Simulation summary

| formula | space group | case | measured | functional | remark | result |
|---|---|---|---|---|---|---|
| MgZnGe2O6 | R3, #146 | - | - | HSE06@PBE | - | theoretical band gap 4.51 eV |
| ordered In0.4Ga0.6Sb(100) surface | Imm2, #44 | 8.9-Å-thick slab | - | PBEsol | - | ionization energy 4.59 eV |
| CaF2-type CoSi2 | - | - | - | revPBE | - | electronic density of states near the Fermi level (within about 0.2 eV) 0.339 states/eV per atom; average Fermi velocity 7.495 10⁵ m/s |
| InGaAsSb(11-20) surface | R3m, #160 | 4.4-Å-thick slab | - | PBE | - | electron affinity χ 3.76 eV |
| WTaS2Se2 | P-6m2, #187 | - | - | PBE+D3(BJ) | - | cell parameter a 3.283 Å; c-axis lattice parameter 12.41 Å |
| ordered Si0.25Ge0.75O2 | C2, #5 | neutral oxygen vacancy (site 3 of 4), 24-atom host supercell, chemical potentials taken from the elemental phases | - | WC | doubtful: it includes the strain energy of another functional's geometry | E_f 2.95 eV |
| ScCdInO4 | R3m, #160 | - | - | PBE | - | enthalpy of formation -2.07 eV atom⁻¹ |
| Si2GeN4(010) surface | P2_1/m, #11 | 4.4-Å-thick slab | - | LDA | - | electron affinity χ 5.45 eV |
| Sr4Hf4Pb4BiAs | P1, #1 | - | - | PET-OMAD-S (machine-learned potential) | - | modulus of rigidity (Hill average) 21.82 GPa; VRH-averaged elastic modulus E 56.82 GPa; highest phonon frequency at q = 0 for the cell used in the calculation 205.2 cm-1; Sr2Hf2Pb2Bi–Sr2Hf2Pb2As mixing energy (Cc endmembers as reference) -9.217 meV/atom; Poisson's ratio (Hill) 0.302; longitudinal wave velocity of the polycrystalline aggregate 2.893 km s⁻¹ |
| CuInSSe | R3m | neutral Cu interstitial, 28-atom cell | - | BLYP | - | theoretical energy of the lowest unoccupied state relative to the highest occupied state 0.000 eV |
| tetragonal AgGaS2(110) surface | - | 6.1-Å-thick slab | - | HSE06@PBE | - | ionization energy 6.81 eV |
| HfZrN2I2 | R3m, #160 | two-dimensional crystal, 3-layer stack | - | r2SCAN+rVV10 | doubtful | electron affinity χ 4.24 eV |
| anatase TiO2(110) surface | I4_1/amd, #141 | 6.7-Å-thick slab | TiO2 (anatase, I41/amd): mean surface energy 0.7 J/m² | PBE | doubtful: it includes the strain energy of another functional's geometry | E_surf 1.21 J m-2 |
| Cs3TeF | Pm-3m, #221 | substitutional arsenic impurity at the tellurium site, 1 in every 7 substituted | - | PBE | - | cell parameter a 5.912 Å; mean dopant-site bond length (CN = 12) 4.164 Å; per-atom volume change ΔV/V_0 -0.262 % |
| InGa3Sb4 | R3m | Se substituting for Sb (site 2 of 4), 1 in 16 | - | PBEsol | - | theoretical energy of the lowest unoccupied state relative to the highest occupied state 0.000 eV |
| SrZrN2 | R-3m, #166 | - | a = 3.373, c = 17.676 Å (powder X-ray diffraction) | LDA | - | cell parameter a 3.322 Å; c-axis lattice parameter 17.48 Å |
| Al3B5N8 | Cm | neutral B-on-Al antisite (site 2 of 3), 32-atom cell, from the pure elements | - | PET-OMat-S (machine-learned potential) | - | E_f -0.10 eV |
| wurtzite InN | - | substitutional titanium impurity at the indium site, 1 in every 18 substituted | - | rev-vdW-DF2 | - | theoretical energy of the lowest unoccupied state relative to the highest occupied state 0.000 eV |
| Fe2Co2PtNi | P4/mmm, #123 | - | - | PBE | - | cell parameter a 2.883 Å; c-axis lattice parameter 8.801 Å; density 10.98 g/cm3; mean nearest-neighbour distance 2.457 Å; shortest interatomic distance 2.397 Å |
| K3AuGe4(100) surface | Pmmn, #59 | 9.9-Å-thick slab | - | r2SCAN | doubtful: the gap is so narrow that the bands may be crossed or inverted | theoretical minimum direct band gap 0.117 eV |
| Zr3S4Se2 | - | two-dimensional crystal | - | HSE06 | - | ionization energy 6.47 eV |
| Y2TaNbO8 | C2, #5 | substitutional calcium impurity at the yttrium site (site 1 of 2), 1 in every 4 substituted | - | PBEsol | - | cell parameter a 7.007 Å; unit cell dimension b 10.92 Å; c-axis lattice parameter 5.049 Å; mean dopant-site bond length (CN = 8) 2.405 Å; per-atom volume change ΔV/V_0 0.832 % |
| TaAsO5 | Pnma, #62 | - | - | PBE | - | cell parameter a 11.80 Å; unit cell dimension b 5.569 Å; c-axis lattice parameter 6.952 Å; density 4.885 g/cm3; mean nearest-neighbour distance 1.760 Å; average nearest-neighbor distance around Ta (CN = 6) 1.981 Å |
| AsSbSeTe2 | C2, #5 | - | - | PBE | - | cell parameter a 7.389 Å; unit cell dimension b 21.86 Å; c-axis lattice parameter 4.237 Å |